Computed values

TiTaMo₂ in P4/mmm, tetragonal, Hf substituting for Ta, 1 in 8
functional: hybrid DFT (HSE06)
substitution energy: 0.9 eV

SiBiTe3 in R-3, sheet, 3 layers
functional: sX-LDA
calculated band gap: 1.2 eV
experiment: bulk SiBiTe3 (R-3): band gap = 0.25 eV (infrared absorption edge)

Mg₂Pt(101) surface in I4/mcm, tetragonal, 10.5 Å film
functional: r²SCAN+SOC
remark: doubtful
density of states within about 0.2 eV of the Fermi level: 0.384 states/eV per atom

Al₂Te₂ClI in Cm, monoclinic, neutral missing Te atom (site 2 of 2), 36-atom cell
functional: MN15
calculated widest gap near the Fermi level: 3.470 eV
calculated gap between filled and empty levels: 3.470 eV

EuH2 in Pnma, (001) surface, 6.9 Å film
functional: DFT-PBEsol
largest spin moment on one atom: 6.617 μB

Ca2ZnO3 in Immm, neutral O vacancy (site 2 of 2), 30-atom cell
functional: DSH
calculated widest gap near the Fermi level: 3.613 eV
calculated gap between filled and empty levels: 3.613 eV

Au₄In(100) surface in I4/m, tetragonal, 13.2 Å film
functional: DFT (r2SCAN)
mean distance to the nearest neighbour: 2.797 Å
distance between the film's outermost nuclei: 11.65 Å
shortest distance between two atoms: 2.735 Å

MgCd₅Te₆ in P2, monoclinic
functional: optB86b-vdW
calculated widest gap near the Fermi level: 0.850 eV
calculated gap between filled and empty levels: 0.850 eV

Co₂Ni₈Zn(100) surface in C2/m, monoclinic, 18.2 Å film
functional: DFT-PBEsol
density of states within about 0.2 eV of the Fermi level: 1.227 states/eV per atom
spin polarisation near the Fermi level: -70.13 %
largest spin moment on one atom: 1.986 μB

La₂Pd₄Ga₃Si in C222, orthorhombic, neutral Si antisite on the Ga site (4-fold site), 30-atom cell, from the pure elements
functional: PET-OMat-S (machine-learned potential)
formation energy: -0.2 eV

Ba₄SnP(101) surface in P4/mmm, tetragonal, 4.6 Å film
functional: HISS+SOC
remark: doubtful: it includes the strain energy of another functional's geometry
surface energy: 0.3 J/m²

Sn2Ge3Te5 in Cm, (010) surface, 8.5 Å film
functional: DFT-PBEsol
ionization energy: 4.5 eV

Ti₂Pt₃Zn(100) surface in C2/m, monoclinic, 12.3 Å film
functional: DFT (r2SCAN)
surface energy: 1.9 J/m²

La₃B₄ in Immm, orthorhombic, neutral missing B atom (site 1 of 2), 35-atom cell, B-rich
functional: PET-OMAD-S (machine-learned potential)
formation energy: 1.6 eV

HgSbTeI(010) surface in Cm, monoclinic, 8.5 Å film
functional: DFT (r2SCAN)
electron affinity: 4.2 eV

Au₈CuIn₂(001) surface in Immm, orthorhombic, 5.9 Å film
functional: hybrid DFT (HSE06)
remark: doubtful
density of states within about 0.2 eV of the Fermi level: 0.227 states/eV per atom

W3MoCr2 in P4/mmm, (101) surface, 11.6 Å film
functional: r²SCAN+rVV10
remark: doubtful: a missing or small moment may come from starting with too little spin, or none
surface energy: 4.1 J/m²

Y₃Co₂Ni(110) surface in P4/mmm, tetragonal, 7.0 Å film
functional: HSE12s
remark: doubtful
work function: 3.4 eV

Hf₃S₅Te in P31m, trigonal, neutral interstitial F, 27-atom cell
functional: optB88-vdW
calculated widest gap near the Fermi level: 0.860 eV
calculated gap between filled and empty levels: 0.000 eV

Ti₄BN₂ in Cmcm, orthorhombic, neutral missing Ti atom (next to 3 N), 42-atom cell
functional: DFT (r2SCAN)
density of states within about 0.4 eV of the Fermi level: 0.474 states/eV per atom

NbMo₁₁Al₄ in I-42m, tetragonal
functional: vdW-DF3-opt1
density of states within about 0.4 eV of the Fermi level: 0.425 states/eV per atom

VCu₂(110) surface in I4/mmm, tetragonal, 8.8 Å film
functional: DFT (r2SCAN)
surface energy: 2.2 J/m²

TiV₅W₆(001) surface in Immm, orthorhombic, 13.0 Å film
functional: DFT-PBEsol
work function: 4.9 eV

Pb5SnS5Te in Cm, neutral Pb interstitial, 36-atom cell, from the pure elements
functional: MACE-MPA-0 (machine-learned potential)
remark: doubtful: it includes the strain energy of another functional's geometry
formation energy: 1.2 eV